DFT results

Within r²SCAN, LuAg2In (Fm-3m) is found to have a compression modulus of 92 GPa.
As measured, CsInSe2 (phase not stated) has a band gap of 2.81 eV. CsInSe2 (I4/mcm) was studied in r2SCAN+rVV10, where its theoretical band gap equals 2.22 eV.
Within r2SCAN+U, K2NiF5 (Cmc2_1) (remark: the magnetic order is undecided) is found to have a maximum local magnetic moment of 0.93 Bohr magnetons, a magnetization of 0.09 T and a min(E_non-FM) − EFM of 0.0 meV per magnetic atom.
CrOF (Pca2_1) was studied in HSE06, where its decrease in HSE06 Eg on switching to the FM configuration equals 0.85 eV and its HSE06 electronic gap with all magnetic moments aligned parallel equals 3.24 eV.
Li2CoO3 (C2/m) was studied in r2SCAN+U+rVV10, where its magnetic moment equals 0.00 Bohr magnetons per atom.
Within r²SCAN, CsV2S2F (P4/mmm) is found to have a heat of formation of -1.72 eV atom⁻¹.
Within r2SCAN+U+rVV10, Na2CrF4 (P21/c) is found to have a theoretical band gap of 2.34 eV.
K2Zn3SiAs4 (C222) was studied in r2SCAN+rVV10, where its calculated density equals 4.39 g/cm3, its energy above the lowest-energy combination of other phases equals 24 meV/atom and its E_coh equals 2.83 eV atom⁻¹.
NO3Cl (chlorine nitrate) (Cmc2_1) was studied in r2SCAN+D4, where its cell volume per atom equals 16.0 A^3/atom.
Within PBE, CsKHg2I6 (C222_1) is found to have a theoretical band gap of 2.75 eV.
breathing pyrochlore LiGaCr4O8 was studied in r2SCAN+U, where its maximum local magnetic moment equals 2.39 Bohr magnetons, its magnetization equals 0.00 T and its min(E_non-FM) − EFM equals -38 meV per magnetic atom.
Within PBE, CrTiO4 (Cmmm) is found to have a magnetic moment of 0.33 Bohr magnetons per atom.
In experiments on CsF (Fm-3m), the formation enthalpy is -554.8 kJ/mol (298 K, thermochemical table). CsF (caesium fluoride) (F-43m) was studied in PBE, where its heat of formation equals -2.59 eV atom⁻¹.
Within r2SCAN+rVV10, MnFeNi2Sb2 (P-4m2) is found to have a magnetic moment of 1.42 Bohr magnetons per atom.
Within r²SCAN, Zr6Fe14Co8Zn (Fm-3m) is found to have a theoretical band gap of 0.00 eV.
RbCdAs (P-6m2) was studied in HSEsol, where its theoretical band gap equals 0.32 eV.